{"compound": "PtIn5", "space_group": "P21/m", "method": "PBEsol", "average DOS within approximately ±0.4 eV of the Fermi level [states/eV per atom]": 0.401, "G_VRH [GPa]": 16.72, "aggregate Young's modulus Y (VRH) [GPa]": 46.03, "Voigt-Reuss-Hill Poisson ratio ν_VRH": 0.376, "longitudinal wave speed cL in a polycrystal [km/s]": 3.017, "speed of sound (shear waves, polycrystal) [km/s]": 1.344}
{"compound": "D019 Fe3Ga", "space_group": "P63/mmc", "method": "HSE06", "average DOS within approximately ±0.4 eV of the Fermi level [states/eV per atom]": 0.391, "spin polarisation near the Fermi level [%]": -44.33, "maximum site-projected spin moment [Bohr magnetons]": 2.866, "experiment": "Fe3Ga (Fm-3m): ordered moment = 2.5 μB (for Fe)"}
{"compound": "Ca2MgAg3", "space_group": "P-3m1", "system": "Na-on-Ca substitution (site 2 of 3), 1 in every 12 substituted", "method": "r2SCAN", "average DOS within approximately ±0.4 eV of the Fermi level [states/eV per atom]": 0.478}
{"compound": "Mo2C", "space_group": "P-31m", "system": "Mn-on-Mo substitution, 1 in every 18 substituted", "method": "r2SCAN", "average DOS within approximately ±0.4 eV of the Fermi level [states/eV per atom]": 0.582, "spin polarisation near the Fermi level [%]": 3.43, "net μ_spin per cell [Bohr magnetons]": 3.349, "maximum site-projected spin moment [Bohr magnetons]": 3.129}
{"compound": "Ba2HfMoO6", "space_group": "Fm-3m", "system": "neutral antisite Mo on the Hf sublattice, supercell of 40 atoms", "method": "revTPSS", "remark": "doubtful", "average DOS within approximately ±0.4 eV of the Fermi level [states/eV per atom]": 0.355, "spin polarisation near the Fermi level [%]": 14.78, "net μ_spin per cell [Bohr magnetons]": 1.42, "maximum site-projected spin moment [Bohr magnetons]": 1.103}
{"compound": "La8P3Se5", "space_group": "R-3m", "method": "r²SCAN+rVV10", "average DOS within approximately ±0.4 eV of the Fermi level [states/eV per atom]": 0.422}
{"compound": "Co4AsSb3", "space_group": "Pmm2", "method": "HSE06", "average DOS within approximately ±0.4 eV of the Fermi level [states/eV per atom]": 0.462}
{"compound": "Y2CuNi3Ge4", "space_group": "P-4m2", "method": "PBEsol", "average DOS within approximately ±0.4 eV of the Fermi level [states/eV per atom]": 0.455}
{"compound": "Hf3P", "space_group": "I-4", "system": "Ti-on-Hf substitution (14-fold site), 4.17% Ti substitution", "method": "HSE06", "average DOS within approximately ±0.4 eV of the Fermi level [states/eV per atom]": 0.449}
{"compound": "SrIrSi", "space_group": "P4/nmm", "method": "r2SCAN", "average DOS within approximately ±0.4 eV of the Fermi level [states/eV per atom]": 0.454}
{"compound": "Rb2NaNiF6", "space_group": "Fm-3m", "method": "r2SCAN", "remark": "doubtful: the cells may differ in a second way, such as a distortion that only some of them made, so their differences needn't come from the stated change", "average DOS within approximately ±0.4 eV of the Fermi level [states/eV per atom]": 0.582, "spin polarisation near the Fermi level [%]": -42.95}
{"compound": "TiTaAlC", "space_group": "P-6m2", "system": "vanadium-on-Ti substitution, 1 in every 8 substituted", "method": "PBEsol", "average DOS within approximately ±0.4 eV of the Fermi level [states/eV per atom]": 0.355}
{"compound": "VMoPt4Si6", "space_group": "Pm", "system": "neutral Si-site vacancy (site 4 of 6), supercell of 24 atoms", "method": "PBEsol", "average DOS within approximately ±0.4 eV of the Fermi level [states/eV per atom]": 0.433}
{"compound": "Mg4Au2Ag3", "space_group": "P-3m1", "system": "neutral antisite Mg on the Ag sublattice (8-fold site), supercell of 36 atoms", "method": "r²SCAN+D3(BJ)-ATM+SOC", "average DOS within approximately ±0.4 eV of the Fermi level [states/eV per atom]": 0.260}
{"compound": "Zr6IrTe2", "space_group": "P31m", "system": "neutral Te-site vacancy, supercell of 27 atoms", "method": "r2SCAN", "average DOS within approximately ±0.4 eV of the Fermi level [states/eV per atom]": 0.808}
{"compound": "TiCuAl4", "space_group": "I4/mmm", "system": "W-on-Ti substitution, 1 in every 4 substituted", "method": "HSEsol", "average DOS within approximately ±0.4 eV of the Fermi level [states/eV per atom]": 0.445}